crystal & symmetry & case & theory & remark & result & measured \\
\hline
B3InSb3As & Pmm2 & - & DFT (PBEsol) & - & D(E) averaged from about 0.4 eV below to about 0.4 eV above E_F 0.241 states/eV per atom & - \\
Pt4NiGa & Cmmm & - & PBEsol+SOC & - & D(E) averaged from about 0.2 eV below to about 0.2 eV above E_F 0.962 states/eV per atom; largest local magnetic moment (spin contribution) 0.224 μ_B; largest orbital moment magnitude on any atom 0.011 μ_B & - \\
R-phase bismuth ferrite & - & - & HSE06 hybrid DFT & - & computed largest E_g near the Fermi energy 3.508 eV; computed energy separation between the highest filled and lowest empty states 3.508 eV; largest local magnetic moment (spin contribution) 4.065 μ_B & ordered moment 3.7 μB (perovskite, for Fe, neutron diffraction) \\
Ca2Ag3Ga4Al & P-4m2 & - & vdW-DF-C09 & - & D(E) averaged from about 0.4 eV below to about 0.4 eV above E_F 0.423 states/eV per atom & - \\
MnAu4Zn3 & P4/mmm & - & MACE-MPA-0 (machine-learned potential) & not the ground state & atomic volume 16.3 Å³/atom & - \\
fcc lanthanum & Fm-3m & - & MACE-MPA-0 (machine-learned potential) & - & atomic volume 36.8 Å³/atom & volume 37.03 Å³/atom (diffraction) \\
Hf2Zr2MoC5 & R3m & - & HSE06 hybrid DFT & - & D(E) averaged from about 0.4 eV below to about 0.4 eV above E_F 0.163 states/eV per atom & - \\
Ba2Pd4SbBi3 & C222 & Si-on-Bi substitution (SiBi) (4-fold site), 1 out of 9 & HSE06 hybrid DFT & - & D(E) averaged from about 0.4 eV below to about 0.4 eV above E_F 0.415 states/eV per atom & - \\
Hf5C4N & I4/m & (001) surface, 4.6-Å-thick slab & r2SCAN meta-GGA & - & γ_surf 1.98 J/m2 & - \\
Cs5AuBr4 & I4/mmm & (001) surface, 18.0-Å-thick slab & DFT (PBEsol) & - & γ_surf 0.09 J/m2 & - \\
Ca2BiSb & R3m & (11-20) surface, 9.8 Å film & DFT (PBEsol) & - & electron work function 3.64 eV & - \\
AgCuAsO4 & I-4 & neutral interstitial Li (Li_i), 28-atom supercell & r2SCAN+D4 & - & computed largest E_g near the Fermi energy 0.427 eV; computed energy separation between the highest filled and lowest empty states 0.000 eV & - \\
Sc4BBrCl4 & C2/m & neutral Cl vacancy (VCl) (4-fold site), 30-atom cell, chemical potentials of the pure elements & HSE06 hybrid DFT & doubtful: it includes the strain energy of another functional's geometry & formation energy E_f 4.32 eV & - \\
LaIr2Al2 & - & (100) film, ~8 Å thick, indexed on the ordered crystal's axes, outermost Al replaced by Ga & HSE06 hybrid DFT & - & D(E) averaged from about 0.2 eV below to about 0.2 eV above E_F 0.433 states/eV per atom & - \\
Al2VO5 & Cmcm & (010) surface, 9.3-Å-thick slab & vdW-DF-cx & - & electron work function 4.75 eV & - \\
Na2CdTiO4 & I-4 & (100) surface, 10.2-Å-thick slab & DFT (PBEsol) & - & ionisation energy 6.01 eV & - \\